DFT results

WSSe [P-3m1], +1% uniaxial strain along [11-20] by HSE06@PBE → computed band gap 1.16 eV [experimental value: WSSe (P3m1): optical gap = 1.84 eV (film, 1 layer, photoluminescence band centre)]
beryllium magnesium zinc oxide (Be2MgZn2O5) [Cm, #8] by GLLB-SC → computed smallest direct gap 4.563 eV
Ga3Al3As2PSb3 [P31m, #157], P31m configuration, 33% heteroatomic pairs by SCAN (remark: doubtful: it includes the strain energy of another functional's geometry) → energy relative to the P31m order with 67% unlike pairs 2.124 meV/atom
wurtzite GaP [P6_3mc, #186] by LDA → shear modulus (Hill average) 54.04 GPa, Young's modulus (Hill average) 134.3 GPa, elastic constant C11 165.2 GPa, elastic constant C12 54.55 GPa, elastic constant C13 36.91 GPa [experimental value: GaP (F-43m): shear modulus = 55.3 GPa (isotropic average of measured elastic constants); GaP (zincblende, F-43m): Young's modulus = 142.9 GPa (isotropic polycrystal average)]
Na3Bi2PS6 [P-3m1] by rev-vdW-DF2 → computed smallest direct gap 0.610 eV
W-Mo compound W3Mo4 [Fmmm, #69], +1.6% equibiaxial strain in (001) by PBE → volume 16.3 Å³ per atom
Sb4S4BrI3 [Pm, #6] by HSE06@PBE (remark: doubtful: the step to a band edge, which was taken from another method's bands, may not hold here) → computed smallest direct gap 2.235 eV
Hf5CN4 [R-3m, #166], +1.5% equibiaxial strain in (0001) by PBE → density of states within about 0.2 eV of the Fermi level 0.297 states/eV per atom, energy relative to the unstrained cell 8.021 meV/atom, mean in-plane stress, positive in tension 7.128 GPa
Al8Se5S3 [P3m1, #156] by r2SCAN+D3(BJ) (remark: doubtful: it includes the strain energy of another functional's geometry) → energy of formation -0.90 eV per atom
gallium magnesium indium oxide (GaMgInO4) [R3m, #160] by SevenNet-0 (machine-learned potential) → lowest optical phonon at the zone centre (negative if imaginary) 92.00 cm⁻¹
Mo2SSe2Te [P3m1], -2.25% uniaxial strain along [0001], other dimensions held by PBE+D3(BJ) → energy relative to the unstrained cell 2.861 meV/atom, uniaxial stress, positive in tension -1.898 GPa
CaH12O6Cl2 [P321] by LAK → hole mass (harmonic mean over directions) 1.827 m_e